First-principles data

Formula & Space group & Functional & Formation energy [eV/atom] & lab value \\
\hline
Cu$_{3}$MgFe$_{2}$O$_{8}$ & No. 12 & r2SCAN+U & -1.2 & - \\
Sc3MgRu4 & Im-3m & DFT-r2SCAN & -0.4 & - \\
TlEr$_3$N & Pm$\bar{3}$m, #221 & DFT-r2SCAN & -1.1 & - \\
HgZnS$_{2}$ & No. 160 & DFT-HSE06 & -0.6 & - \\
Fe$_{2}$Al$_{13}$ & No. 2 & DFT-r2SCAN & 0.0 & - \\
AlSe$_{4}$Cl$_{4}$ & No. 29 & DFT-HSE06 & -0.8 & - \\
NdAsO4 & I41/a & DFT-r2SCAN & -2.6 & - \\
Ca$_{2}$Bi & No. 139 & r2SCAN+rVV10 & -0.9 & - \\
AlGeP & No. 156 & DFT-r2SCAN & -0.4 & - \\
Nd3Mg4In4 & Immm & r2SCAN+rVV10 & -0.5 & - \\
MgZrGa$_{2}$ & No. 123 & DFT-r2SCAN & -0.5 & - \\
Rh$_{3}$Zn$_{4}$ & No. 139 & DFT-r2SCAN & -0.4 & - \\
Pt7Au2 & P-31m & r2SCAN+rVV10 & 0.0 & - \\
TaMn$_{2}$B$_{4}$ & No. 71 & DFT-r2SCAN & -0.6 & - \\
Tl$_{2}$Cd$_{5}$Se$_{8}$ & No. 119 & r2SCAN+rVV10 & -0.6 & - \\
Sr2Ga2TaSbO10 & P-1 & DFT-r2SCAN & -2.6 & - \\
HgZn$_{2}$Se$_{3}$ & No. 9 & r2SCANh & -0.7 & - \\
manganese orthosilicate (Mn$_{2}$SiO$_{4}$) & No. 62 & r2SCAN+U & -2.5 & formation enthalpy -2.5622 eV/atom (298 K) \\
Hf$_{3}$NbN$_{4}$ & No. 166 & DFT-r2SCAN & -1.7 & - \\
LuSb3O6 & No. 148 & DFT-r2SCAN & -1.9 & - \\
Pd$_{2}$Se & No. 62 & r2SCAN+rVV10 & -0.2 & - \\
chalcopyrite copper aluminum ditelluride & - & HSEsol & -0.5 & - \\
Li7TaO6 & R3 & DFT-r2SCAN & -2.4 & - \\
Zr$_{3}$O & No. 65 & DFT-r2SCAN & -1.5 & - \\
Os$_{3}$Sn$_{7}$ & No. 229 & DFT-r2SCAN & 0.1 & - \\
Ta$_{2}$MnAl$_{3}$ & No. 194 & DFT-r2SCAN & -0.4 & - \\
Zr$_{5}$N$_{2}$ & No. 15 & DFT-r2SCAN & -1.2 & - \\
Sc$_{2}$Co & No. 140 & DFT-r2SCAN & -0.1 & formation enthalpy -80.2 kJ/mol (give or take 0.02, by direct synthesis calorimetry) \\
Th$_{2}$Zn$_{2}$Te & No. 166 & r2SCAN+rVV10 & -0.7 & - \\
BaSrZnWO$_{6}$ & No. 216 & DFT-r2SCAN & -2.7 & - \\
CsZnI$_{3}$ & No. 36 & r2SCAN+rVV10 & -1.1 & - \\
AuCd2 & P63/mmc & DFT-r2SCAN & -0.2 & - \\